LuHfSbO₆ (space group P312, No. 149) | GGA-PBEsol (remark: without LO-TO splitting) | highest Γ-point phonon frequency: 659 cm^-1
Al₄NPAs₂ (space group P4̄2m, No. 111) | r²SCAN | ρ: 3.415 g/cc | mean distance to the closest neighbouring atom: 2.153 angstrom | unit cell dimension a: 5.278 angstrom | c-axis lattice parameter: 5.285 angstrom | average distance from the Al site to its first coordination shell: 2.008 angstrom
ordered Rb₀.₅Cs₀.₅ZnAs (space group P3̄m1, No. 164) | PBE0 | mean atomic volume: 30.0 Å³/atom
TiAu₂ (space group I4/mmm, No. 139) | DFT-LDA | density of states N(E) averaged over approximately E_F ± 0.2 eV: 0.702 states/eV per atom | mean Fermi speed: 1.618 10⁵ m/s | maximum spin magnetic moment on a single atom: 0.000 μ_B
baddeleyite-type NbNO (space group P21/c), +1.5% biaxial strain in the (010) plane | r²SCAN | unit cell dimension a: 5.056 angstrom | b: 4.991 angstrom | c-axis lattice parameter: 5.274 angstrom | ρ: 6.222 g/cc | mean distance to the closest neighbouring atom: 2.004 angstrom | minimum first-shell distance around N: 2.045 angstrom [observed: NbNO (P21/c): a = 4.97, b = 5.033, c = 5.193 Å (298 K, X-ray diffraction, on the paper's own axes)]
tetragonal PtS, sheared by +2.25% between the [001] and [100] axes | HSE | calculated minimum direct energy gap: 1.765 eV [observed: PtS (tetragonal, B17, P42/mmc): band gap 0.64 eV (polycrystal, thermal gap, p-type)]
WZrS2Se2 (space group P3m1), +1.6% biaxial strain in the (0001) plane | BEEF-vdW | density of states N(E) averaged over approximately E_F ± 0.2 eV: 0.315 states/eV per atom | strain energy: 6.495 meV/atom | average in-plane stress (tensile positive): 2.780 GPa
ordered BeZn₂S₂.₅Se₀.₅ (space group P3m1, No. 156) | GW (G0W0 from r2SCAN) | calculated VBM–CBM gap: 3.41 eV
Th₂N₂Se (space group P3̄m1, No. 164), +2% [11̄00] uniaxial strain | LAK | strain energy: 3.460 meV/atom | axial stress under uniaxial loading (tensile positive): 2.754 GPa
In₂SeBr₃Cl (space group Fmm2, No. 42) | MACE-MPA-0 (machine-learned potential) | highest Γ-point phonon frequency of the simulation cell: 209.6 cm^-1 | ΔH_mix relative to In₂SeCl₄ (I4/mmm) and In₂SeBr₄ (I4/mmm): 3.401 meV/atom
PtCoO₂ (space group R3̄m, No. 166), (0001) biaxial strain, ε = +1.2% | v2-sregTM (remark: doubtful: the average over energy may be far from the value at the Fermi level itself, and can even change the other way) | density of states N(E) averaged over approximately E_F ± 0.2 eV: 0.119 states/eV per atom
Tl4InBr3I2 (space group C2/m) | r²SCAN | lowest zone-centre optic mode frequency (negative when imaginary): 18.48 cm^-1 | mean high-frequency relative permittivity: 4.996 | orientationally averaged refractive index in the long-wavelength limit: 2.235